Simulation summary

Zr4PdAg [I422] / GGA-PBEsol (remark: without LO-TO splitting) / highest Γ-point phonon frequency 251 1/cm
hexagonal SrAl2O4 [P6322, No. 182] / GGA-PBEsol (remark: without LO-TO splitting) / highest Γ-point phonon frequency 1013 1/cm
In3GaSe3S [Cm], at 6 GPa / r2SCAN+D3(BJ) (remark: without LO-TO splitting) / highest Γ-point phonon frequency 317 1/cm
cubic Ba2YAuO6 [Fm-3m, No. 225] / optPBE-vdW (remark: without LO-TO splitting) / highest Γ-point phonon frequency 693 1/cm
trigonal ZrTiVS6 [P3m1, No. 156] / HSE06+D3(BJ) (remark: without LO-TO splitting) / highest Γ-point phonon frequency 417 1/cm
rhombohedral K2PbGeBr6 [R3, No. 146], at 3 GPa / r²SCAN (remark: without LO-TO splitting) / highest Γ-point phonon frequency 180 1/cm
chalcopyrite CdGeAs2 [I-42d], -3% uniaxial strain along [110] / GGA-PBEsol (remark: without LO-TO splitting) / highest Γ-point phonon frequency 263 1/cm [experimental value: CdGeAs2 (I-42d): highest zone-centre phonon 274 cm⁻¹ (at room temperature, by Raman scattering, on a slice of an ingot)]
monoclinic ordered In0.4Al0.6As0.8Sb0.2 [Cm, No. 8] / GGA-PBEsol (remark: without LO-TO splitting) / highest Γ-point phonon frequency 345 1/cm
trigonal ordered In0.5Ga0.5P0.25Sb0.75 [P3m1, No. 156], -1.6% uniaxial strain along [0001] / r²SCAN (remark: without LO-TO splitting) / highest Γ-point phonon frequency 318 1/cm
monoclinic Ba3CoO6 [C2/m, No. 12] / GGA-PBEsol (remark: without LO-TO splitting) / highest Γ-point phonon frequency 641 1/cm
Si2GeSn [Pmm2] / PET-OMAD-S (machine-learned potential) (remark: without LO-TO splitting) / highest Γ-point phonon frequency 450 1/cm
cubic YLaPdCu [F-43m, No. 216] / HSE (remark: without LO-TO splitting) / highest Γ-point phonon frequency 134 1/cm